AsCaO$_8$PZr (I$\bar{4}$m2)
functional: HSE06
calculated direct band gap: 5.83 eV

BaO$_4$Sr (C2/m)
functional: r2SCAN
calculated direct band gap: 3.29 eV

LiZnScO3 (Pnma)
functional: HSE06
calculated direct band gap: 4.97 eV

AlBaO$_5$Ta (Cmce)
functional: HSE06
calculated direct band gap: 5.11 eV

bixbyite Al2O3 (Ia-3)
functional: HSE06
calculated direct band gap: 7.40 eV
density: 3.88 g/cm³
E$_{compound}$ − E$_{competing}$ phases: 37 meV per atom
expt.: Al2O3 (corundum (alpha), R-3c): optical gap = 8.8 eV (300 K, optical spectroscopy); Al2O3 (phase not stated): density = 4 g/cm³ (300 K)

O$_3$Y$_2$ (R$\bar{3}$c)
functional: HSE06
calculated direct band gap: 6.22 eV
calculated band gap including spin-orbit coupling: 6.10 eV
density: 5.18 g/cm³
E$_{compound}$ − E$_{competing}$ phases: 54 meV per atom
expt.: O3Y2 (Ia-3): band gap = 5.6 eV (approximate); O3Y2 (cubic, Ia-3): band gap = 5.6 eV, density = 5.03 g/cm³ (theoretical density)

CdO$_3$Sn (Pnma)
functional: HSE06
calculated direct band gap: 2.57 eV
expt.: band gap = 3.0 eV (powder)

O$_{11}$Ti$_4$W (P2$_1$/m)
functional: HSE06
calculated direct band gap: 3.47 eV

BaKO$_6$ScW (F$\bar{4}$3m)
functional: PBEsol
calculated direct band gap: 2.33 eV

H$_2$O$_8$Si$_2$Sr$_5$ (P2$_1$/c)
functional: HSE06
calculated direct band gap: 5.31 eV
calculated band gap including spin-orbit coupling: 5.31 eV
density: 3.66 g/cm³
E$_{compound}$ − E$_{competing}$ phases: 21 meV per atom

Ra4BaO5 (R-3m)
functional: HSE06
calculated direct band gap: 3.75 eV

Li$_2$N$_3$SiY (C2/m)
functional: HSE06
calculated direct band gap: 2.80 eV
calculated band gap including spin-orbit coupling: 2.74 eV

Ga$_2$InSb$_3$ (Cmc2$_1$)
functional: r²SCANh
calculated direct band gap: 0.74 eV
calculated band gap including spin-orbit coupling: 0.50 eV
density: 5.62 g/cm³
E$_{compound}$ − E$_{competing}$ phases: 17 meV per atom

Cs$_2$DyNdS$_2$Se$_2$ (Pm)
functional: HSE06
remark: 4f levels left out
calculated direct band gap: 2.67 eV
calculated band gap including spin-orbit coupling: 2.55 eV

Li$_2$O$_6$SiTe (R3)
functional: HSE06
calculated direct band gap: 5.80 eV

CdGeN2 (Pna21)
functional: HSE06
calculated direct band gap: 2.28 eV
calculated band gap including spin-orbit coupling: 2.28 eV

fergusonite HoO$_4$Ta (C2/c)
functional: HSE06
remark: 4f levels left out
calculated direct band gap: 5.90 eV

C$_6$O$_7$Si$_8$ (P$\bar{3}$1m)
functional: HSE06
calculated direct band gap: 3.50 eV

BaC$_3$Sr (C2/m)
functional: HSE06
calculated direct band gap: 0.91 eV
calculated band gap including spin-orbit coupling: 0.91 eV

Bi$_2$Na$_3$O$_6$ (P2)
functional: HSE06
calculated direct band gap: 1.53 eV

AlInMgP$_2$Se (Pc)
functional: HSE06
calculated direct band gap: 2.64 eV

NdVO4 (P21/c)
functional: HSE06
remark: 4f levels left out
calculated direct band gap: 5.16 eV
calculated band gap including spin-orbit coupling: 5.07 eV
expt.: band gap = 3.26 eV (monazite, single crystal, 298 K, metastable, recovered after decompression, optical absorption), optical gap = 3.26 eV (monazite, 298 K, metastable, recovered after decompression from 12 GPa, optical absorption)

AlLaO$_6$Te (P$\bar{3}$1c)
functional: HSE06
calculated direct band gap: 5.96 eV
density: 5.58 g/cm³
E$_{compound}$ − E$_{competing}$ phases: -37 meV per atom

AlInLa$_2$O$_6$ (P2$_1$/c)
functional: HSE06
calculated direct band gap: 5.95 eV